{"compound": "LaTiBN", "space_group": "P4/nmm", "method": "DFT-PBEsol", "volume per atom [Å³/atom]": 14.8}
{"compound": "InAu2Sb", "space_group": "R-3m", "system": "+2.4% uniaxial strain along [1-100], other dimensions held", "method": "DFT-r2SCAN", "density of states within about 0.2 eV of the Fermi energy [states/eV per atom]": 0.440, "average Fermi velocity [10⁵ m/s]": 10.93, "strain energy per atom [meV per atom]": 4.577, "uniaxial stress (+ tensile, − compressive) [GPa]": 2.628}
{"compound": "InCrO2", "space_group": "R-3m", "system": "+1.5% biaxial strain in the (11-20) plane", "method": "HLE17", "density of states within about 0.2 eV of the Fermi energy [states/eV per atom]": 0.079, "maximum site-projected spin moment [Bohr magnetons]": 3.072}
{"compound": "Mg3NBi", "space_group": "Pm-3m", "method": "DFT (LDA)", "electron effective mass m* [m₀]": 0.20}
{"compound": "BaB2GeO6", "space_group": "R-3", "system": "-0.75% uniaxial strain along [0001]", "method": "r2SCAN+D3(BJ)", "volume per atom [Å³/atom]": 11.6}
{"compound": "CsF2", "space_group": "I4/mmm", "system": "+3.6% shear strain between [110] and [001]", "method": "mBEEF", "density of states within about 0.2 eV of the Fermi energy [states/eV per atom]": 0.626, "average Fermi velocity [10⁵ m/s]": 3.718}
{"compound": "SiH3I", "space_group": "Pmn2_1", "system": "at 4.5 GPa", "lab value": "SiH3I (P21/c) at ambient pressure: volume = 19.59 Å³/atom (diffraction)", "method": "rVV10", "volume per atom [Å³/atom]": 14.8}
{"compound": "Sr4Ga6O12Te", "space_group": "I-43m", "method": "DFT-PBEsol", "ν_H": 0.386, "polycrystalline longitudinal sound velocity [km s⁻¹]": 5.041, "isotropic aggregate V_S [km s⁻¹]": 2.173, "Debye temperature from elastic constants [K]": 273.1}
{"compound": "ZnAlBS4", "space_group": "I-4", "method": "DFT (LDA)", "hole eff. mass (directional harmonic avg.) [m₀]": 1.034, "G_Hill [GPa]": 36.34, "Hill Young's modulus E_H [GPa]": 93.14, "c11 [GPa]": 105.0, "c12 [GPa]": 38.10}
{"compound": "Ca4Cu3AuGa2", "space_group": "Cm", "method": "DFT-PBEsol", "polycrystalline longitudinal sound velocity [km s⁻¹]": 4.193, "isotropic aggregate V_S [km s⁻¹]": 2.260, "Debye temperature from elastic constants [K]": 274.0}
{"compound": "cubic dicalcium stannide", "space_group": "Fm-3m", "system": "+1% uniaxial strain along [001]", "lab value": "unstrained Ca2Sn (Pnma): band gap = 0.9 eV (298 K)", "method": "DD-RSH-CAM", "calculated energy band gap [eV]": 0.97}
{"compound": "PbSi3C3Sn", "space_group": "Pm", "system": "-1% biaxial strain in the (001) plane", "method": "DFT-r2SCAN", "lowest zone-center optical phonon frequency (negative if imaginary) [cm-1]": 72.21}
{"compound": "PdNi2Al", "space_group": "P4/mmm", "system": "-1.5% uniaxial strain along [001]", "method": "r2SCAN+SOC", "density of states within about 0.2 eV of the Fermi energy [states/eV per atom]": 0.617, "maximum site-projected spin moment [Bohr magnetons]": 0.420, "magnitude of the largest atomic orbital magnetic moment [Bohr magnetons]": 0.027}
{"compound": "3R-TaS2", "space_group": "R3m", "system": "-1% uniaxial strain along [0001]", "method": "r2SCAN+D3(BJ)", "lowest zone-center optical phonon frequency (negative if imaginary) [cm-1]": 233.3}
{"compound": "RuIrNiAl3", "space_group": "P3m1", "system": "on the lattice of RuCoNiAl3", "method": "DFT-r2SCAN", "ρλ along the c-axis [10⁻¹⁶ Ω m²]": 15.23}
{"compound": "MgB2Se4", "space_group": "I4/m", "method": "PET-OMat-S+D3(BJ) (machine-learned potential)", "volume per atom [Å³/atom]": 19.5}
{"compound": "ZrVNbN3", "space_group": "P3m1", "method": "DFT-r2SCAN", "lowest zone-center optical phonon frequency (negative if imaginary) [cm-1]": 122.9}
{"compound": "CdCl2", "space_group": "P42/mnm", "lab value": "CdCl2 (R-3m): band gap = 6.4 eV (single crystal, near-normal-incidence reflectance)", "method": "B3PW91", "calculated energy band gap [eV]": 4.18}
{"compound": "ZrNb2W", "space_group": "P4/mmm", "method": "MS-PBEl", "density of states within about 0.2 eV of the Fermi energy [states/eV per atom]": 1.273, "average Fermi velocity [10⁵ m/s]": 4.273}
{"compound": "LaAuCo2", "space_group": "R3m", "method": "DFT-r2SCAN", "density of states within about 0.2 eV of the Fermi energy [states/eV per atom]": 0.479, "average Fermi velocity [10⁵ m/s]": 3.269, "spin polarisation of the electronic states near the Fermi level [%]": -30.12, "maximum site-projected spin moment [Bohr magnetons]": 1.835}
{"compound": "Al5PAsSb3", "space_group": "Imm2", "method": "SevenNet-l3i5+D3(BJ) (machine-learned potential)", "remark": "without LO-TO splitting", "top zone-centre optical mode [cm-1]": 381}
{"compound": "K2PtSe2", "space_group": "Cmc21", "system": "on the lattice of K2PtS2", "method": "DFT-HSE06", "calculated energy band gap [eV]": 2.25}
{"compound": "ordered Zn0.2Cd0.8S0.2Se0.8", "space_group": "Imm2", "method": "PET-OMat-S (machine-learned potential)", "incompressibility [GPa]": 48}
{"compound": "ordered In0.25Ga0.75As0.5Sb0.5", "space_group": "Amm2", "method": "PET-OMAD-S (machine-learned potential)", "volume per atom [Å³/atom]": 27.0}
{"compound": "SrMgCu2Zn2", "space_group": "P-3m1", "system": "on the lattice of SrMgAu2Zn2", "method": "DFT (LDA)", "density of states within about 0.2 eV of the Fermi energy [states/eV per atom]": 0.435}
{"compound": "MgPSe", "space_group": "Pmn2_1", "method": "DFT-PBEsol", "density of states within about 0.2 eV of the Fermi energy [states/eV per atom]": 0.337, "G_Hill [GPa]": 26.98, "Hill Young's modulus E_H [GPa]": 69.77, "isotropically averaged Drude plasma energy [eV]": 3.403, "ρ_0λ averaged over transport directions [10⁻¹⁶ Ω m²]": 24.98, "ν_H": 0.293}
{"compound": "Rb2NaInI3Cl", "space_group": "Pm", "method": "DFT-PBEsol", "volume per atom [Å³/atom]": 39.6}
{"compound": "MgNa2SiSe4", "space_group": "I-42m", "system": "on the lattice of MgAg2SiSe4", "method": "DFT-HSE06", "calculated minimum direct band gap [eV]": 3.133}
{"compound": "Ta3TiSi8", "space_group": "C222", "method": "DFT-PBEsol", "volume per atom [Å³/atom]": 14.2}
{"compound": "ordered AlAs0.75Sb0.25", "space_group": "P-4m2", "method": "DFT-r2SCAN", "E_form [eV/atom]": -0.52}
{"compound": "TaW5", "space_group": "Cmmm", "method": "optB88-vdW", "density of states within about 0.2 eV of the Fermi energy [states/eV per atom]": 0.387}
{"compound": "Zr3MoAu2", "space_group": "P4/mmm", "method": "PET-OMat-S (machine-learned potential)", "E_form [eV/atom]": -0.40}